With PW91, we obtain for a (001) film of TiNiSi2 (about 10 Å thick (on the ordered crystal's own axes)) a density of states within about 0.2 eV of the Fermi energy of 0.660 states/eV per atom.

Calculations on a rutile molybdenum(IV) oxide(100) slab (slab thickness = 6.9 Å) with DFT (PBEsol) yield a workfunction of 4.53 eV. In the lab, MoO2 (monoclinic distorted rutile, P21/c) shows a work function of 5.15 eV (VLEED).

Calculations on a neutral H interstitial in Zn2STe (space group P3m1) (36-atom cell, from the pure elements) with vdW-DF-C09 (remark: doubtful: it includes the strain energy of another functional's geometry) yield a defect formation enthalpy ΔHf of 1.44 eV.

Calculations on an orthorhombic AsIn₃P₂(100) slab (space group Imm2) (slab thickness = 4.2 Å) with DFT (LDA) yield a surface formation energy of 0.61 J m-2.

With mBJ, we obtain for Hf_Ti in rutile titanium(IV) oxide (1/8 substitution) a computed largest energy gap near the Fermi level of 2.841 eV and a computed gap between the highest occupied and lowest unoccupied levels of 2.841 eV. Experimentally, undoped TiO2 (rutile, P42/mnm) has a band gap of 3.05 eV (approximate).

Calculations on Te substituting for Br in BiBr3 (space group P-31m) (5.56% Te) with PBE+D3(BJ) yield a unit-cell edge length a of 7.173 Å, a unit-cell edge length c of 6.335 Å, an average distance from the dopant site to its 2 nearest neighbors of 3.035 Å and a relative change in mean atomic volume of -0.162 %.

With DFT (PBEsol), we obtain for C_N in β-NNbO (12.5% C-doped) a total spin moment per cell of 0.922 μB and a largest on-site spin moment of 0.204 μB.

With hybrid DFT (HSE06), we obtain for trigonal MoS₂Te₂W (space group P3m1) a computed largest energy gap near the Fermi level of 0.821 eV and a computed gap between the highest occupied and lowest unoccupied levels of 0.821 eV.

Calculations on Nᵢ⁰ in rhombohedral Au₄Y₃ (space group R3̄) (in the gold-rich limit, using a cell of 28 atoms) with DFT (r2SCAN) yield a defect formation enthalpy ΔHf of -0.55 eV.

Calculations on a neutral Sn vacancy in Au5Sn (space group R32) (24-atom cell, Au-rich) with PET-OMat-S (machine-learned potential) yield a defect formation enthalpy ΔHf of 0.51 eV.

With AM05, we obtain for a monoclinic CoCu(100) slab (space group C2/m) (slab thickness = 4.0 Å) a density of states within about 0.2 eV of the Fermi energy of 0.930 states/eV per atom, a spin polarisation in the vicinity of the Fermi level of -64.69 % and a largest on-site spin moment of 1.646 μB.

Calculations on a neutral C vacancy (site 1 of 3) in Zr4WC5 (space group R-3m) (30-atom cell, from the pure elements) with PET-OMat-S (machine-learned potential) yield a defect formation enthalpy ΔHf of 0.91 eV.